* ordered Ga0.5In0.5P [P3m1]: PET-OMat-S (machine-learned potential) volume 24 Å³/atom
* Rb [Im-3m], +1.6% biaxial strain in the (111) plane: MACE-MPA-0 (machine-learned potential) volume 90 Å³/atom; vs experimental value: unstrained Rb (Im-3m): volume 87.10 Å³/atom (5 K, diffraction)